Computed values

| formula | symmetry | system | theory | remark | calculated electronic band gap [eV] | expt. |
|---|---|---|---|---|---|---|
| AgSeO3 | P21/m, No. 11 | - | evGW0@PBEsol | - | 1.8 | - |
| Ta2VO6 | P42/mnm, No. 136 | under biaxial strain of +2% in the (100) plane, other dimensions fixed | r2SCANh | not the ground state | 1.1 | - |
| orthorhombic MnCoSi | - | -1% uniaxial strain parallel to [010] | PBEsol+DMFT | - | 0.0 | - |
| NiC2N2SeS | Cm, No. 8 | uud spin arrangement | revM06 | - | 5.0 | - |
| Al3B5N5P3 | P3m1, No. 156 | - | r2SCAN+D4 | - | 0.0 | - |
| Ga2AlN2P | Imm2, No. 44 | - | DFT (r2SCAN) | - | 0.2 | - |
| MgCu7S5Se3 | P3m1, No. 156 | - | hybrid DFT (HSE06) | - | 0.0 | - |
| Na3LaCl6 | R3 | - | hybrid DFT (HSE06) | - | 6.8 | - |
| CsKCd2As2 | P3m1, No. 156 | - | hybrid DFT (HSE06) | - | 0.3 | - |
| YPt2Sn | P63/mmc, No. 194 | - | hybrid DFT (HSE06) | - | 0.0 | - |
| Sn8Ge7Si | P3m1 | +1.5% biaxial strain in the (11-20) plane | DFT (r2SCAN) | - | 0.0 | - |
| Cu2ZnSnSe4 | I-42m | +4.5% shear strain between [110] and [001] | B3PW91 | doubtful: the step to a band edge, which was taken from another method's bands, may not hold here | 0.8 | unstrained Cu2ZnSnSe4 (I-4): band gap = 1.0 eV |
| alpha-tetrathiafulvalene (C6H4S4) | P21/c, No. 14 | at 2 GPa | HSE06+D3(BJ) | - | 2.0 | - |
| cubic Ba2BiTaO6 | Fm-3m | - | hybrid DFT (HSE06) | - | 3.7 | Ba2BiTaO6 (R-3): band gap = 3.2 eV (film, 40 nm, optical absorption) |
| In3AlN3P | P3m1, No. 156 | - | DFT (r2SCAN) | - | 0.0 | - |
| K2AsGeH | P21/m, No. 11 | same cell size and shape as Rb2AsGeH | hybrid DFT (HSE06) | - | 0.9 | - |